{"formula": "Sr3Ti2O7", "sg": "Pmm2", "case": "(100) surface", "xc": "r²SCAN+U", "ionization energy [eV]": 3.45}
{"formula": "Ti4Sn14IrNbO40", "sg": "P-1", "xc": "r²SCANh", "ΔHf [eV atom⁻¹]": -2.15}
{"formula": "ScCs₃Te₃", "sg": "No. 2", "xc": "r²SCAN+rVV10", "crystal density [g cm⁻³]": 4.18, "cohesive energy [eV atom⁻¹]": 3.41}
{"formula": "Re₂BaC₂", "sg": "No. 139", "xc": "r2SCAN", "volume per atom [Å³/atom]": 17.9}
{"formula": "AlZn₄CuS₆", "sg": "No. 4", "xc": "HSE06", "volume per atom [Å³/atom]": 19.6}
{"formula": "BiAs3O6", "sg": "P-1", "xc": "HSE06", "computed E_gap [eV]": 3.74}
{"formula": "AlC₈", "sg": "No. 191", "xc": "r2SCAN", "net spin moment [μB/atom]": 0.00}
{"formula": "Ga₁₀Zn₅Se₁₂S₈", "sg": "No. 82", "xc": "r²SCAN+rVV10", "net spin moment [μB/atom]": 0.00}
{"formula": "ZnGaAl2SiN5", "sg": "P21", "case": "(101) surface", "xc": "r2SCAN", "surface energy per unit area [J/m^2]": 2.15}
{"formula": "WTiN₃", "sg": "No. 63", "case": "(011)-oriented surface", "xc": "r2SCAN", "surface energy per unit area [J/m^2]": 1.16}
{"formula": "NaLi2VSi4O12", "sg": "P21", "xc": "r2SCAN", "mean surface energy of the equilibrium morphology [J/m^2]": 0.33, "dominant facet family's share of the equilibrium crystal shape (ECS) area [%]": 81}
{"formula": "Ir₁₅La₁₆TlO₄₈", "sg": "No. 2", "case": "(100)-oriented surface", "xc": "r2SCAN", "surface energy per unit area [J/m^2]": 1.25}
{"formula": "Hf₁₄MgN₁₄Cl₁₄", "sg": "No. 148", "xc": "r2SCAN", "net spin moment [μB/atom]": 0.00}
{"formula": "Ba5Ru2O9I2", "sg": "P63mc", "xc": "r²SCAN+rVV10", "ΔHf [eV atom⁻¹]": -2.29}
{"formula": "TiFeGe", "sg": "Pnma", "xc": "r2SCAN", "bulk modulus B [GPa]": 142}
{"formula": "Mg₂CaAs₂", "sg": "No. 164", "xc": "a search for surface states (r²SCAN)", "computed Eg(surface, semilocal) [eV]": 1.67}
{"formula": "AlIn₂O₄F", "sg": "No. 62", "xc": "HSE06", "computed E_gap [eV]": 3.50}
{"formula": "W42Tc6Si11", "sg": "P4mm", "xc": "r2SCAN", "crystal density [g cm⁻³]": 15.98, "decomposition energy ΔEd (compound minus competing phases) [meV atom⁻¹]": 30, "cohesive energy [eV atom⁻¹]": 7.31, "Fermi-level density of states [per eV per atom]": 0.28}
{"formula": "AuSeO₃", "sg": "No. 2", "xc": "HSE06", "computed direct band gap [eV]": 2.32, "computed band gap including spin-orbit coupling [eV]": 2.06}
{"formula": "CaSrBaH₄F₂", "sg": "No. 107", "xc": "r²SCAN+U ΔSCF, scaled to measurement", "estimated lowest 4f→5d absorption energy of Ce³⁺ [eV]": 1.80}
{"formula": "CeIn7(BO3)8", "sg": "R-3", "xc": "HSE06", "computed band gap including spin-orbit coupling [eV]": 2.43}
{"formula": "Fe2PdPt", "sg": "P4/mmm", "xc": "r2SCAN", "volume per atom [Å³/atom]": 13.8}
{"formula": "CuCa₄AsS₃", "sg": "No. 194", "xc": "r²SCANh", "ΔHf [eV atom⁻¹]": -1.98}
{"formula": "V5B6", "sg": "Cmmm", "xc": "r2SCAN", "crystal density [g cm⁻³]": 5.60, "decomposition energy ΔEd (compound minus competing phases) [meV atom⁻¹]": 6, "Fermi-level density of states [per eV per atom]": 0.36}
{"formula": "CaBaLiKH₆", "sg": "No. 216", "xc": "r2SCAN", "volume per atom [Å³/atom]": 15.0}
{"formula": "CuKSe₂", "sg": "No. 127", "case": "neutral Cu vacancy (V_{Cu})", "xc": "r2SCAN", "change in total cell magnetization due to one vacancy [μ_B]": 0.00}
{"formula": "β-Ca2SiO4", "sg": "P21/c", "case": "site: Ca2", "xc": "a calculation of Ce³⁺'s light (r²SCAN+U ΔSCF and a learned potential's force constants)", "width of each of the two Ce³⁺ emission bands at 300 K [meV]": 316}
{"formula": "TaNb", "sg": "P4/nmm", "case": "(110) surface", "xc": "r2SCAN", "vacuum work function [eV]": 4.70}
{"formula": "half-Heusler CoVSb", "xc": "the study of a magnetic slab (r²SCAN)", "surface enhancement of the magnetic moment of the most magnetic element [μ_B]": 0.61}
{"formula": "In4ZrSe6", "sg": "P-3m1", "xc": "HSE06", "computed direct band gap [eV]": 1.37, "computed band gap including spin-orbit coupling [eV]": 0.95}
{"formula": "PbTi₅C₄", "sg": "No. 194", "xc": "r2SCAN", "volume per atom [Å³/atom]": 12.2}
{"formula": "CoAsO₄", "sg": "No. 152", "xc": "r²SCAN+U", "computed direct band gap [eV]": 1.73}